Simulation summary

| Compound | Space group | Case | Method | Remark | Ionization potential [eV] | expt. |
|---|---|---|---|---|---|---|
| SnSb₂Te₄ | R-3m, rhombohedral | isolated sheet, N = 2 layers | LDA | - | 4.92 | - |
| SnGeSTe | Cm, monoclinic | (010) slab, d_slab = 8.4 Å | PBE | - | 4.74 | - |
| Ge₅Si | I-4m2, tetragonal | (100) slab, H-terminated 4.0 Å slab | PBE0@PBE | - | 5.72 | - |
| ZrGeO4 | - | (001) film, about 11 Å thick | HSE06@PBE | - | 8.82 | - |
| BaLi₂GeS₄ | I-42m, tetragonal | (100) slab, d_slab = 6.7 Å | PBE | - | 6.14 | - |
| CdSb (cadmium antimonide) | Pbca, orthorhombic | (001) slab, d_slab = 13.1 Å | PBE | - | 4.43 | - |
| tetragonal lead tungstate | - | (001) slab, d_slab = 14.9 Å | PBE0@PBE | - | 8.23 | - |
| Pb2SeTe | R-3m | (11-20) surface, 4.4 Å film | LAK | - | 4.83 | - |
| W12PS11Se12 | - | sheet | HSE06 | doubtful | 5.50 | - |
| MgZn₂S₃ | Cc, monoclinic | (010) slab, d_slab = 17.2 Å | PBEsol | - | 5.91 | - |
| ScGeSbTe₄ | R3m, rhombohedral | isolated sheet, N = 2 layers | RPBE | doubtful | 4.44 | - |
| Ba₂SnPbO₆ | I4/m, tetragonal | (100) slab, d_slab = 5.9 Å | rVV10 | - | 5.34 | - |
| KBiS2 | P4/mmm | (110) surface, 17.8 Å film | HSE03 | doubtful: the step to a band edge, which was taken from another method's bands, may not hold here | 4.53 | - |
| wurtzite magnesium selenide | - | (10-10) slab, d_slab = 7.3 Å | PBEsol | - | 6.33 | - |
| Ge2SeTe | Pmc21 | sheet, 3 layers | r2SCAN+rVV10 | doubtful: the cells may differ in a second way, such as a distortion that only some of them made, so their differences needn't come from the stated change | 4.08 | - |
| YInTe₂Cl₂ | Pc, monoclinic | isolated sheet, N = 2 layers | LDA | doubtful | 5.51 | - |
| GaAl₂SbAs₂ | P3m1, trigonal | (11-20) slab, d_slab = 6.3 Å | rev-vdW-DF2 | - | 5.24 | - |
| SnO₂ (tin dioxide) | P3₁21, trigonal | (10-10) slab, d_slab = 10.6 Å | RPBE | - | 7.30 | SnO2 (rutile, P42/mnm): ionisation energy = 8.5 eV |
| Cd₂AsPO₆ | - | isolated sheet | HSE06 | doubtful | 8.41 | - |
| wurtzite InSb | P63mc | (10-10) surface, 12.1 Å film | HSE06 | - | 4.90 | InSb (F-43m): ionisation energy = 4.8 eV (photoemission threshold) |
| SnMgO₂ | P2₁/m, monoclinic | (010) slab, d_slab = 7.0 Å | r²SCAN | - | 4.74 | - |
| InSbSeTe₂ | R3m, rhombohedral | isolated sheet, N = 2 layers | r2SCAN+D3(BJ) | doubtful | 5.59 | - |
| InAlCO | P3m1, trigonal | (11-20) slab, d_slab = 3.4 Å | PBE | - | 4.96 | - |
| ST12 germanium | - | (001) slab, H-terminated 8.9 Å slab | r²SCAN | - | 5.32 | - |
| InGaSe₂ | P6₃mc, hexagonal | isolated sheet, N = 2 layers | optB88-vdW | doubtful | 5.60 | - |
| Mg₂SSe | R3m, rhombohedral | (11-20) slab, d_slab = 8.3 Å | r²SCAN | - | 6.55 | - |
| BAlAsSb | P3m1 | (11-20) surface, 7.5 Å film | PBEsol | - | 4.54 | - |
| WMoS4 | - | In substituting for Mo in a sheet, under +1% of biaxial strain in its plane, 16.7% In | PBEsol | - | 5.43 | - |
| AgBi₂S₃Br | P2₁/m, monoclinic | (010) slab, d_slab = 10.0 Å | HSE06@PBE | - | 5.98 | - |
| ScHO₂ | Cmc2₁, orthorhombic | isolated sheet, N = 3 layers | LAK | - | 5.63 | - |
| GaAlAsSb | R3m | (11-20) surface, 8.4 Å film | PBE | - | 4.90 | - |
| Ge₂SSe | - | isolated sheet | PBEsol | - | 4.37 | - |